Computed values

monoclinic ZrO$_{2}$ [P2$_{1}$/c], Ru incorporated on the Zr sublattice (Ru$_{\mathrm{Zr}}$), Ru doping level: 12.5%
functional: HSE06
calculated largest eigenvalue gap in the neighborhood of the Fermi level: 2.143 eV
calculated E$_{LUMO}$ − E$_{HOMO}$: 2.143 eV
net spin magnetic moment per cell: 2 Bohr magnetons
largest local spin magnetic moment μ$_{spin}$: 1.283 Bohr magnetons
experiment: undoped ZrO2 (P21/c): band gap = 5.5 eV

triclinic MgCu$_{2}$P$_{2}$O$_{8}$ [P1]
functional: HSE06
remark: doubtful
calculated largest eigenvalue gap in the neighborhood of the Fermi level: 3.640 eV

Sc2S3 [Fddd], Br substituting for S (site 2 of 2), 1 in 24
functional: HSE06
calculated largest eigenvalue gap in the neighborhood of the Fermi level: 1.984 eV
calculated E$_{LUMO}$ − E$_{HOMO}$: 0.000 eV
experiment: undoped Sc2S3 (Fddd): band gap = 2.8 eV

orthorhombic NiV$_{2}$O$_{6}$ [Amm2], W incorporated on the vanadium sublattice (W$_{\mathrm{V}}$) (7-fold site), 1-in-8 replacement
functional: HSE06
remark: doubtful
calculated largest eigenvalue gap in the neighborhood of the Fermi level: 1.326 eV
calculated E$_{LUMO}$ − E$_{HOMO}$: 1.222 eV
net spin magnetic moment per cell: 7 Bohr magnetons
largest local spin magnetic moment μ$_{spin}$: 1.717 Bohr magnetons